Calculated properties

Crystal; Symmetry; System; Theory; Result
Co5Zn2GaSi2; P4mm; (105) surface, slab: large; r²SCAN; E_ad of H using r²SCAN -0.71 eV
Nb3WCrSiB2; Fmm2; pH: 1; a Pourbaix diagram (r²SCAN, with tabulated energies of ions and oxides); "aqueous decomposition free energy ΔG_pbx at 0.3 V and pH 1 3.43 eV per atom; mole fraction of constituent elements other than O and H leached or evolved as gas at 0.3 V, pH 1 50 %; V(O-containing solid products)/V(parent) at pH 1, E = 0.3 V 1.9"
wolframite-type GaTaO4; P2/c; -; HSE06; volume per atom 10.6 Å³/atom
PaBO₄; I4₁/amd; -; HSE06; "computed E_g (direct) 4.52 eV; density 7.83 g cm⁻³; energy relative to competing phases 12 meV atom⁻¹"
CaYAlO4; I4mm; -; HSE06; computed E_g (direct) 5.75 eV
Y5Ge3; P63/mcm; (11-22) surface; r²SCAN; vacuum work function 3.24 eV
RbMnZnAs₂; Pnma; -; r²SCAN; "density 5.05 g cm⁻³; energy relative to competing phases 117 meV atom⁻¹; cohesive energy 2.67 eV per atom; density of states at the Fermi energy 0.32 per eV per atom"
Cd3W4Se8Cl6; P312; interstitial H; the study of a defect (r²SCAN+rVV10, against HSE06's band edges); mid-gap defect formation energy in the most favourable chemical-potential limit 1.71 eV
HfNiH₃; Cmcm; -; r²SCAN; formation energy per atom -0.43 eV per atom
Rb3InSb2; Ibam; -; r²SCAN+rVV10; formation energy per atom -0.56 eV per atom
KY₃Hf₄Sb₂Te₂O₂₄; P-3; -; HSE06; computed E_g (direct) 5.16 eV
Mg4Ag11Be; Pm-3m; -; r²SCAN; magnetization M 0.00 μB per atom
Mn₃Ga₄; C2/m; (11-3) slab; r²SCAN; γ_surf 1.11 J m⁻²
TlBiMn₂O₆; R3; (0001) slab; r²SCAN+rVV10; γ_surf 0.35 J m⁻²
CdFe16Ge7O32; Cm; -; r²SCAN+U; density of states at the Fermi energy 0.22 per eV per atom
Ba₃PtO₄; P-1; -; r²SCAN; "modulus of rigidity (G) 40 GPa; Young's modulus of elasticity 105 GPa"